Calculated properties

According to HSE06@PBE, a freestanding sheet of NbOBrI (C2) (1 ML) has an electron affinity χ of 4.19 eV.
At the HSE06@PBE level, InAl$_{2}$P$_{3}$ (P3m1) shows a calculated band gap E$_{g}$ of 1.96 eV.
At the PBEsol level, a (10$\bar{1}$0) slab of CoNiAs$_{2}$ (P$\bar{3}$m1) (slab thickness = 9.4 Å) shows a calculated band gap E$_{g}$ of 0.00 eV.
At the PBE level, Si$_{4}$C$_{3}$Ge (I$\bar{4}$2m) shows a calculated E$_{LUMO}$ − E$_{HOMO}$ of 0.072 eV.
According to LDA, a (11$\bar{2}$0) slab of GaAlN$_{2}$ (P3m1) (slab thickness = 7.8 Å) has a specific surface energy of 2.34 J/m².
At the HSE06@PBE level, a (110) surface slab of ZnSe (≈10-Å-thick layer) shows an ionization potential of 6.33 eV.
At the PBE level, bromine incorporated on the sulfur sublattice (next to 6 Zr) in ZrWCS (P$\bar{6}$m2) (site fraction 1/8) (remark: doubtful: it includes the strain energy of another functional's geometry) shows a ΔE$_{sub}$ of 2.24 eV.
At the LDA level, a (100) slab of Li$_{2}$Bi$_{2}$Se$_{3}$S (Imm2) (slab thickness = 14.0 Å) shows a nearest-neighbor distance averaged over all atoms of 2.685 Å, a slab thickness between the outermost nuclei of 11.33 Å and a shortest interatomic contact of 2.604 Å.
At the PBEsol level, a (010) slab of PtPdSi (C2/m) (slab thickness = 7.9 Å) shows a nearest-neighbor distance averaged over all atoms of 2.418 Å, a slab thickness between the outermost nuclei of 5.952 Å and a shortest interatomic contact of 2.390 Å.
According to LDA, silicon incorporated on the nitrogen sublattice (site 3 of 3) in Sc$_{4}$AlN$_{5}$ (R$\bar{3}$m) (site fraction 1/20) has a calculated E$_{LUMO}$ − E$_{HOMO}$ of 0.000 eV.
At the r2SCAN level, neutral antisite sulfur on the zirconium sublattice in a sheet of ZrS$_{2}$ (Zr-rich environment, 36 atoms per supercell) (remark: doubtful: it includes the strain energy of another functional's geometry) shows a formation energy of 9.67 eV.
According to rigid-ion Morse (force field), MgZn$_{5}$O$_{6}$ (C2) (remark: without LO-TO splitting) has a top zone-centre optical mode of 631 cm^-1.
According to PBEsol, a neutral aluminum-site vacancy (next to 10 Al and 2 Ni) in Ni$_{2}$Al$_{5}$ (C2/m) (28-atom host supercell) has an electronic density of states near the Fermi level (within about 0.4 eV) of 0.366 states/eV per atom.
At the PBEsol level, a (11$\bar{2}$0) slab of In$_{2}$Ga$_{3}$P$_{5}$ (R3m) (slab thickness = 7.9 Å) shows a nearest-neighbor distance averaged over all atoms of 2.387 Å, a slab thickness between the outermost nuclei of 6.880 Å and a shortest interatomic contact of 2.317 Å.
At the PBE level, the (001) surface of TiO2(B) (C2/m) (6.3 Å film) shows an electron affinity χ of 4.37 eV. Measurements on TiO2 (rutile, P42/mnm) find an electron affinity of 3.9 eV (approximate).
According to PET-MAD-S 1.6+D3(BJ) (machine-learned potential), berndtite (SnS$_{2}$) (P$\bar{3}$m1) has a V/N of 22.9 Å3/atom.
At the PBE level, the (11-20) surface of wurtzite GaAs (P63mc) (8.1 Å film) shows a calculated band gap E$_{g}$ of 1.39 eV. As measured, bulk GaAs (zincblende, F-43m) has a band gap of 1.42 eV (300 K, spectroscopic ellipsometry).
At the LDA level, a freestanding sheet of HfZrSe$_{2}$Te$_{2}$ (P2/m) (layer count 2) shows a work function Φ of 5.19 eV.
At the PBE level, B1 RbBr shows a calculated band gap E$_{g}$ of 4.19 eV. As measured, it has a band gap of 7.2 eV.
At the PBEsol level, Al substituting for Si (site 6 of 6) in TiSi6C7 (R3m) (16.7% Al) shows a lattice parameter a of 3.110 Å, a lattice constant c of 54.86 Å, an avg. dopant–NN distance (4 neighbors) of 2.003 Å and a ΔV/V (per-atom volumes) of 2.335 %.
At the PET-OMat-S (machine-learned potential) level, a (11$\bar{2}$0) slab of Hf$_{3}$NbC$_{4}$ (R$\bar{3}$m) (slab thickness = 6.5 Å) shows a specific surface energy of 3.16 J/m².
At the PBE level, the (100) surface of rutile MoO2 (P42/mnm) (9.3 Å film) (remark: doubtful: the run may have ended in a false, metastable or unconverged electronic or spin state) shows a specific surface energy of 1.31 J/m².
According to r2SCAN, the (010) surface of GeSi3 (Pmc21) (13.4 Å film, hydrogen-capped) has an E$_{surf}$ with the bulk solid and H$_{2}$ molecules as reference states of 0.222 J/m².
At the PBEsol level, the (0001) surface of D019 Ti3Sn (P63/mmc) (9.4 Å film) shows a nearest-neighbor distance averaged over all atoms of 2.776 Å, a slab thickness between the outermost nuclei of 7.597 Å and a shortest interatomic contact of 2.737 Å.